Within MS2, BAl2PAs2 (Imm2) (remark: doubtful: it includes the strain energy of another functional's geometry) is found to have a formation energy of -0.34 eV per atom.

Within PBEsol, Na3TaSe4 (I-43m) is found to have a theoretical smallest direct gap of 1.588 eV.

Within PBEsol, TlAgNiF4 (I4mm) is found to have a volume of 14.4 Å³ per atom.

Within LDA, Co2FeSi (Fm-3m) (remark: doubtful) is found to have a density of states within about 0.2 eV of the Fermi level of 1.207 states/eV per atom and a spin polarisation near the Fermi level of -64.37 %.

TiO2 (P6422) was studied in SevenNet-l3i5 (machine-learned potential), where its formation energy equals -3.01 eV per atom. Measurements on TiO2 (tetragonal (β)) find a formation enthalpy of -938 kJ/mol (298 K).

LaPb3 (Pm-3m) was studied in r2SCAN, where its bulk modulus equals 52 GPa.

Within r2SCAN, W4N3 (I4/mmm) (at p = 8 GPa) is found to have a density of states within about 0.2 eV of the Fermi level of 0.686 states/eV per atom.

Within MACE-MPA-0 (machine-learned potential), RuCoAl2 (P4mm) is found to have a bulk modulus of 187 GPa.

Within r2SCAN, TaNiGa2 (I4/mmm) is found to have a density of states within about 0.2 eV of the Fermi level of 1.077 states/eV per atom and a mean Fermi velocity of 2.363 10⁵ m/s.

Within PBE, MnPt (Pm-3m) (remark: not the ground state) is found to have a magnetic moment of 2.24 μB per atom.

Within MACE-MPA-0 (machine-learned potential), HfWC2 (P4/mmm) is found to have a bulk modulus of 340 GPa.

Ga2InAl2N5 (R3m) was studied in PBEsol, where its electron effective mass equals 0.30 electron masses.

Within PBE, MnCoGeSi11 (P21) is found to have a largest spin moment on one atom of 0.000 μB.

SrMg2As2 (P-3m1) was studied in r2SCAN, where its formation energy equals -1.17 eV per atom.

Within r2SCAN, ZrTiNb4N6 (C2) (at p = 9 GPa) is found to have a lattice constant a of 5.439 Å, a lattice constant b of 9.125 Å, a lattice constant c of 5.331 Å, a density of 7.852 g/cm³, a mean distance to the nearest neighbour of 2.138 Å and a shortest distance from Ti to its first shell of neighbours of 2.104 Å.

Within PBE, an isolated sheet of ordered W0.5Mo0.5S2 (under an in-plane biaxial strain of -0.75%) is found to have an electron affinity of 4.04 eV.

Within PBE, an isolated sheet of Bi3SbS3Te3 (under an in-plane biaxial strain of +2%) is found to have a mean distance to the nearest neighbour of 2.938 Å, a height between the outermost atoms of 7.056 Å, a shortest distance from Te to its first shell of neighbours of 3.010 Å and a longest distance from Te to its first shell of neighbours of 3.081 Å.

Within PBEsol0, Li2FeO3 (Cmc21) (-2% biaxial strain in the (100) plane) (remark: doubtful: the cells may differ in a second way, such as a distortion that only some of them made, so their differences needn't come from the stated change) is found to have a theoretical band gap of 2.52 eV.

BaSe (P63/mmc) (under a pressure of 0.5 GPa, initially wurtzite-type) was studied in PET-OMat-S (machine-learned potential), where its volume equals 44.6 Å³ per atom. As measured, BaSe (Fm-3m) at ambient pressure has a volume of 35.94 Å³/atom (diffraction).

BiInNi2O6 (R3) was studied in PBEsol, where its lattice constant a equals 5.319 Å, its lattice constant c equals 13.15 Å, its density equals 8.305 g/cm³ and its mean distance to the nearest neighbour equals 1.995 Å.

Within MACE-MPA-0 (machine-learned potential), LuTaO4 (P21) is found to have a volume of 11.8 Å³ per atom. Measurements on LuTaO4 (P2/c) find a volume of 11.92 Å³/atom (diffraction).

AuCuAs (P4/nmm) was studied in PBEsol, where its volume equals 16.5 Å³ per atom.

GaBNAs (R3m) was studied in PBEsol (remark: without LO-TO splitting), where its highest zone-center phonon equals 906 cm⁻¹.

Within PET-OMat-S (machine-learned potential), MoReS3Se (P3m1) (remark: doubtful: it includes the strain energy of another functional's geometry) is found to have a formation energy of -0.51 eV per atom.